Computed values

compound & space group & case & observed & functional & remark & result \\
\hline
Sn₄S₂TeSe & Pm & - & - & DFT-PBE & doubtful: it includes the strain energy of another functional's geometry & heat of formation -0.37 eV atom⁻¹ \\
Hf₅ZrN₆ & P6̄m2 & - & - & DFT-PBEsol & - & V/N 11.5 Å^3/atom \\
Co₂PtPd & P4/mmm & - & - & EAM (force field) & - & elastic tensor component C44 97.74 GPa; isotropic Poisson ratio (VRH) 0.358; speed of sound (longitudinal, polycrystalline) 4.722 km/s; v_t (polycrystal) 2.223 km/s; Debye temperature from elastic constants 316.9 K \\
NbMoSe3Te & P3m1 & - & - & MS2 & doubtful: it includes the strain energy of another functional's geometry & heat of formation -0.66 eV atom⁻¹ \\
W₆C₅ & C2/m & +1% uniaxial strain parallel to [100] & - & DFT (LDA) & - & density of electronic states g(E) within roughly 0.4 eV on either side of the Fermi level 0.344 states/eV per atom; E(ε) − E(0) 1.748 meV/atom; uniaxial stress (+ tensile, − compressive) 5.286 GPa \\
SrSnO₂ & P2₁/m & shear strain of +2.25% between the [001] and [010] directions & - & DFT-PBEsol & - & E(ε) − E(0) 0.990 meV/atom; shearing stress 0.690 GPa; hole eff. mass (directional harmonic avg.) 2.958 m0 \\
γ-Fe & - & - & volume 11.58 Å³/atom (diffraction) & DFT-r2SCAN & not the ground state; doubtful & V/N 12.1 Å^3/atom \\
VRh₃ & Pm3̄m & +2.4% uniaxial strain parallel to [001] & - & DFT-PBE & - & density of electronic states g(E) within roughly 0.2 eV on either side of the Fermi level 0.620 states/eV per atom; mean magnitude of the group velocity on the Fermi surface 4.696 10⁵ m/s \\
CaPbSn₂O₆ & Pmm2 & in the CaPbZr₂O₆ lattice & - & DFT-PBEsol & - & average nearest-neighbor distance ⟨d_NN⟩ 2.133 Å; mean distance between the tin site and the 6 closest atoms 2.092 Å \\
SnZnSe₂ & P4/mmm & - & - & DFT-PBE & - & heat of formation -0.03 eV atom⁻¹ \\
Ga₅AlN₆ & P3m1 & - & - & SevenNet-l3i5 (machine-learned potential) & - & heat of formation -0.66 eV atom⁻¹ \\
orthorhombic Ni₃Sn₂ & - & -1% isotropic strain within the (001) plane & - & PET-MAD-S 1.6 (machine-learned potential) & - & V/N 14.7 Å^3/atom \\
Sr₃ZrMoO₇ & I4mm & - & - & DFT-PBE & - & V/N 14.6 Å^3/atom \\
ordered Ta₀.₅Nb₀.₅C & P6̄m2 & - & - & DFT-PBE & - & density of electronic states g(E) within roughly 0.4 eV on either side of the Fermi level 0.730 states/eV per atom \\
zinc-blende GaP & F-43m & - & smallest direct gap 2.88 eV & SCAN & - & calculated smallest valence-to-conduction band gap at the same k-point 2.069 eV \\
SnCd4SeTe4 & R3m & - & - & DFT (LDA) & - & density of electronic states g(E) within roughly 0.2 eV on either side of the Fermi level 0.171 states/eV per atom \\
In₂Ga₃AlP₆ & Cm & +1.6% isotropic strain within the (100) plane & - & GFN1-xTB (tight binding) & - & V/N 23.8 Å^3/atom \\
GdIr₄In₂Si₄ & I4̄2m & - & - & PBE+U & - & heat of formation -0.66 eV atom⁻¹ \\
cubic perovskite CsCaBr₃ & - & - & - & CHGNet 0.3.0 (machine-learned potential) & - & Voigt–Reuss–Hill shear modulus 5.69 GPa; E_Hill 15.43 GPa; elastic tensor component C11 35.27 GPa; elastic tensor component C12 9.02 GPa; elastic tensor component C44 3.00 GPa; isotropic Poisson ratio (VRH) 0.355 \\
Ge₂N₂O & Cmc2₁ & -3% isotropic strain within the (010) plane & - & AM05 & doubtful & hole eff. mass (directional harmonic avg.) 1.496 m0 \\
hexagonal graphite (C) & - & - & volume 8.82 Å³/atom (diffraction) & rVV10 & - & V/N 8.9 Å^3/atom \\
Mn₃Pt & Pm3̄m & - & ordered moment 3 μB (for Mn, give or take 0.3, at 77 K, by neutron diffraction, on a powder) & r2SCAN+rVV10 & not the ground state & density of electronic states g(E) within roughly 0.2 eV on either side of the Fermi level 0.715 states/eV per atom; mean magnitude of the group velocity on the Fermi surface 3.462 10⁵ m/s; spin polarization near E_F -54.06 %; largest single-site spin moment (m_max) 3.918 μB \\
Sr2MgReSe6 & Fm-3m & - & - & DFT-PBE & - & calculated density 5.496 g/cm^3; average nearest-neighbor distance ⟨d_NN⟩ 2.715 Å; a 10.13 Å; mean distance between the selenium site and the 2 closest atoms 2.532 Å \\
PbFe₂TiO₆ & R3 & - & - & DFT-r2SCAN & doubtful: it includes the strain energy of another functional's geometry & heat of formation -2.03 eV atom⁻¹ \\
FeSi-type CoGe & - & - & - & DFT (LDA) & - & V/N 11.7 Å^3/atom \\
Si2CGe & I-42d & - & - & PET-MAD-S 1.6+D3(BJ) (machine-learned potential) & without LO-TO splitting & highest phonon wavenumber at q = 0 (without LO–TO splitting) 680 cm⁻¹ \\
LaZn₂AlAs & P4/nmm & in the LaZn₂InAs lattice & - & DFT-PBE & - & density of electronic states g(E) within roughly 0.2 eV on either side of the Fermi level 0.379 states/eV per atom \\
InGaScAlS₆ & R3 & - & - & DFT-PBEsol & doubtful & hole eff. mass (directional harmonic avg.) 0.915 m0 \\
ordered GaAs₀.₂Sb₀.₈ & Imm2 & +1.5% uniaxial strain parallel to [100] & - & DFT-PBE & - & a 4.410 Å; cell parameter along the b axis 21.65 Å; length of lattice vector c 6.057 Å; calculated density 5.229 g/cm^3; average nearest-neighbor distance ⟨d_NN⟩ 2.621 Å; shortest Sb–X distance (X in the first shell) 2.679 Å \\
C₅SiN₈ & R3̄m & - & - & MACE-MPA-0+D3(BJ) (machine-learned potential) & - & elastic tensor component C44 118.5 GPa; isotropic Poisson ratio (VRH) 0.290; empirically estimated Vickers hardness 22.58 GPa; speed of sound (longitudinal, polycrystalline) 11.87 km/s; v_t (polycrystal) 6.454 km/s; Debye temperature from elastic constants 1142 K \\
PtSn₄ & Ccce & -0.75% isotropic strain within the (001) plane & unstrained PtSn4 (Ccce): volume 23.39 Å³/atom (diffraction) & DFT-PBEsol & - & V/N 24.5 Å^3/atom \\
CoBi₂GeO₆ & R3 & -2.25% isotropic strain within the (0001) plane & - & DFT-r2SCAN & - & density of electronic states g(E) within roughly 0.2 eV on either side of the Fermi level 0.645 states/eV per atom; spin polarization near E_F -100 %; largest single-site spin moment (m_max) 2.616 μB \\